Calculated properties

ScB3N4 (P-43m, cubic), ordered P-42m structure
functional: B3PW91
remark: doubtful: a label or description may not fit the structure that was computed
calculated E_gap: 4.60 eV

MgPb3Hg2Te6 (magnesium lead mercury telluride) (C2, monoclinic)
functional: WC
calculated E_gap: 0.72 eV

Ge2H6Zn (P21/c, monoclinic)
functional: HSE06+D3
calculated E_gap: 3.57 eV

Sn4CdS4Te (I4/m), on the lattice of Pb4CdS4Te
functional: hybrid DFT (HSE06)
calculated E_gap: 0.78 eV

Cr-Mo-Ru compound CrMoRu6 (P-6m2, hexagonal)
functional: hybrid DFT (HSE06)
calculated E_gap: 0.00 eV

AuAgCl6 (P312)
functional: ωB97X
remark: doubtful
calculated E_gap: 5.59 eV

Sc-Ru-Zn compound ScRuZn5 (P4/mmm, tetragonal), (001) biaxial strain, ε = -2.4%
functional: hybrid DFT (HSE06)
calculated E_gap: 0.00 eV

Sr2Cu2ZrSe5 (strontium copper zirconium selenide) (C2/m, monoclinic), ε_[010] = +1.5%, uniaxial
functional: hybrid DFT (HSE06)
calculated E_gap: 0.73 eV

C2CuN2Se2 (C2/m, monoclinic)
functional: rVV10
calculated E_gap: 0.00 eV

HfRh4Zn2Si (hafnium rhodium zinc silicide) (P4/mmm, tetragonal)
functional: HSEsol+SOC
calculated E_gap: 0.00 eV

ordered Sr0.25Ca0.75Po (Pm-3m, cubic), biaxially strained by +1.5% in the (110) plane, cell otherwise fixed
functional: vdW-DF-cx
calculated E_gap: 1.69 eV

Ta (tantalum metal) (Im-3m, cubic), (111) biaxial strain, ε = -0.5%
functional: DFT-PBEsol
calculated E_gap: 0.00 eV
measured: unstrained Ta (Im-3m): band gap = 0 eV (a metal, no gap)

Ga4SeS3 (P1)
functional: r²SCAN+D3(BJ)
calculated E_gap: 1.86 eV

Ru3As (ruthenium arsenide) (Pm-3n, cubic)
functional: hybrid DFT (HSE06)
calculated E_gap: 0.00 eV

BeCdO2 (beryllium cadmium oxide) (I-42d, tetragonal)
functional: hybrid DFT (HSE06)
calculated E_gap: 2.92 eV

PtCo3Ni (R3m), +1.5% uniaxial strain along [010]
functional: hybrid DFT (HSE06)
calculated E_gap: 0.00 eV